crystal  space group  theory  remark  result  experimental value
MgBeTe2  Pna21  DFT-HSE06  -  calculated least direct gap 3.25 eV  -
Cs2P2Pd  Cmcm  DFT-HSE06  -  calculated least direct gap 1.93 eV  -
PdRb2Se6  P42/m  DFT-HSE06  -  calculated least direct gap 1.62 eV  -
Sr2SnCl6  Immm  DFT-HSE06  -  calculated least direct gap 4.69 eV  -
Al2Br2Cs2S3  P-1  DFT-PBE  -  calculated least direct gap 3.34 eV  -
F6Hg2Th  Ibam  DFT-HSE06  -  calculated least direct gap 4.10 eV  -
O10PPbV3  Pna21  DFT-HSE06  -  calculated least direct gap 2.62 eV; density 4.15 g/cm³  -
Hf2O11Sr2Ta2  P21/c  DFT-HSE06  -  calculated least direct gap 5.15 eV; calculated band gap with spin-orbit coupling 5.07 eV; density 8.25 g/cm³; energy above competing phases 26 meV/atom  -
BaCu2Se2  I4/mmm  DFT-HSE06  -  calculated least direct gap 1.26 eV; density 6.44 g/cm³; energy above competing phases 28 meV/atom  BaCu2Se2 (Pnma): band gap 1.63 eV (diffuse reflectance)
mercuric bromide  P-3m1  DFT-HSE06  -  calculated least direct gap 2.82 eV  HgBr2 (Cmc21): optical gap 3.6 eV (from a Tauc plot, at an unstated temperature, by diffuse reflectance)
BrMn3O4  P4/nmm  DFT-PBE  -  calculated least direct gap 1.26 eV  -
RbSbTe2  C2/c  DFT-HSE06  -  calculated least direct gap 1.67 eV  -
F3LiPb  P63  DFT-r2SCAN  -  calculated least direct gap 5.53 eV  -
Br2Cl2Cs2Mg  Pnma  HSEsol  -  calculated least direct gap 5.84 eV; density 3.38 g/cm³; energy above competing phases 31 meV/atom  -
Ba2SnTe3  Imm2  DFT-HSE06  -  calculated least direct gap 2.43 eV  -
Br6Cr3FTe  P3m1  DFT-HSE06  -  calculated least direct gap 2.38 eV  -
manganese selenide  P-3m1  r²SCAN+rVV10  -  calculated least direct gap 1.93 eV  MnSe (F-43m): band gap 3.4 eV (film)
Ac3Au3Sb4  I-43d  DFT-HSE06  -  calculated least direct gap 1.02 eV  -
F4Rb2V  I4/mmm  r²SCAN+U  -  calculated least direct gap 2.46 eV  -
(CNCl)4(CCl4)  P-4  r²SCAN+rVV10  -  calculated least direct gap 5.04 eV  -
monoclinic scandium oxyfluoride  P21/c  DFT-HSE06  -  calculated least direct gap 6.53 eV  -
ClK3O  Pnma  DFT-PBE  -  calculated least direct gap 1.11 eV  -
ScTe2Tl  R-3m  DFT-HSE06  -  calculated least direct gap 1.09 eV  -
Mg2Na3O6Sb  C2/m  DFT-HSE06  -  calculated least direct gap 5.28 eV  -
barium chromate(V)  C2  r²SCAN+U  -  calculated least direct gap 0.58 eV  -
BaCuSb  P63/mmc  DFT-HSE06  -  calculated least direct gap 0.76 eV; density 6.07 g/cm³; energy above competing phases -77 meV/atom  -
CuMnGaO4  C2/c  DFT-r2SCAN  -  calculated least direct gap 1.57 eV  -
moganite (silica)  -  DFT-HSE06  -  calculated least direct gap 7.96 eV  SiO2 (P42/mnm): optical gap 8.75 eV (single crystal, 290 K, optical absorption threshold)
FeTiO3  P1  r²SCAN+U  -  calculated least direct gap 1.31 eV  -
Br6CsSb  F-43m  r²SCAN+rVV10  -  calculated least direct gap 0.52 eV  -
cobalt dioxide  Cmcm  r²SCAN+U  -  calculated least direct gap 0.90 eV  -
Ba3Sm4O9  R3  DFT-HSE06  4f levels left out  calculated least direct gap 4.66 eV  -